At the PBEsol level, an ultrathin sheet of Bi$_2$S$_3$ (bismuth sulphide) (+2% biaxial strain in its plane) shows a hole mass (harmonic mean over directions) of 1.481 m_e, an energy relative to the unstrained cell of 3.590 meV/atom and a mean in-plane stress, positive in tension of 0.734 N/m.

At the PBE level, an ultrathin sheet of HfS$_3$ (hafnium trisulphide) (+2.4% biaxial strain in its plane) shows a calculated band gap of 1.31 eV.

At the LDA level, antifluorite dipotassium telluride (+2.25% shear strain between [001] and [110]) (remark: doubtful) shows a hole mass (harmonic mean over directions) of 6.391 m_e.

At the PBE0 level, cubic calcium metastannate shows a calculated smallest direct gap of 5.232 eV.

At the WC level, CsCuI$_3$ (P6$_3$/mmc, #194) (remark: doubtful: it includes the strain energy of another functional's geometry) shows an energy of formation of -0.84 eV/atom.

According to r2SCAN, Ga3InN4 (Cm) has a mean electron mass of 0.14 m_e.

According to PBE, YSc$_3$InN$_5$ (R3m, #160) (remark: without LO-TO splitting) has a top optical phonon of 604 cm-1.

At the PBE level, WMo$_2$ (P$\bar{3}$m1, #164) shows a volume of 15.9 Å³/atom.

At the rev-vdW-DF2 level, Si$_7$C$_6$Ge (R3m, #160) (at 8 GPa) (remark: doubtful: the k-mesh, or the interpolation on it, may be too coarse) shows a density of states within about 0.4 eV of the Fermi level of 0.142 states/eV per atom.

At the PBEsol level, LuIn2Al (P4/mmm) shows a volume of 21.4 Å³/atom.

According to PBEsol, KLiN2Sn (P-4m2, no. 115) has a mean electron mass of 0.19 m_e.

In experiments on ZrO2 (tetragonal, P42/nmc) at ambient pressure, the highest zone-centre phonon is 648 cm⁻¹ (powder, Raman spectroscopy). According to LDA, ZrO2 (P42/nmc) (at 3 GPa) (remark: without LO-TO splitting) has a top optical phonon of 674 cm-1.

According to PBE, LiCaLaHf3O9 (P3m1, #156) has a lattice constant a of 5.776 Å, a lattice constant c of 7.284 Å, a density of 6.828 g/cm³ and a mean distance to the nearest neighbour of 2.078 Å.

According to PBEsol, MnFeCo$_3$Ni$_3$ (R$\bar{3}$m, #166) (+1.6% biaxial strain in the (0001) plane, other dimensions held) has a density of states within about 0.2 eV of the Fermi level of 1.178 states/eV per atom, a spin polarisation near the Fermi level of -22.96 %, a largest spin moment on one atom of 2.794 μB and a mean in-plane stress, positive in tension of 7.477 GPa.

At the GFN1-xTB (tight binding) level, Ga$_3$AlO$_6$ (Cm, #8) (+1.5% uniaxial strain along [001], other dimensions held) shows an energy relative to the unstrained cell of 1.730 meV/atom and a uniaxial stress, positive in tension of 3.313 GPa.

At the PBEsol level, LaIr2Si2 (P4/nmm) (+1% uniaxial strain along [001]) shows a mean transverse strain of -0.324 %.

Experiment gives unstrained ZnSe0.5Te0.5 (alloy, F-43m) a band gap of 2.3 eV. According to PBE0, Zn2SeTe (P-4m2) (+1% biaxial strain in the (100) plane, other dimensions held) has a calculated smallest direct gap of 2.541 eV.

According to PBE, HfV$_3$S$_4$O$_4$ (Cmmm, #65) has an energy of formation of -1.61 eV/atom.

At the PBE level, Mg2GeO4 (P-3m1) (-1% biaxial strain in the (0001) plane) shows a mean electron mass of 0.38 m_e.

At the PBE+D3(BJ) level, ReSe8W3 (Pmm2, no. 25) shows an energy of formation of -0.44 eV/atom.

At the GLLB-SC level, Ge5SiN8 (F-43m) (+4.5% uniaxial strain along [111]) shows a mean electron mass of 0.27 m_e.

According to PBE, CdZnSSe (P3m1, #156) has an energy of formation of -0.65 eV/atom.

According to PBEsol, YAlO$_3$ (yttrium monoaluminate) (R$\bar{3}$c, #167) (+0.5% uniaxial strain along [0001]) has a calculated band gap of 5.05 eV.

According to LDA, Ti$_3$Mo$_3$Al$_2$C$_4$ (P$\bar{3}$m1, #164) (remark: doubtful: it includes the strain energy of another functional's geometry) has an energy of formation of -0.59 eV/atom.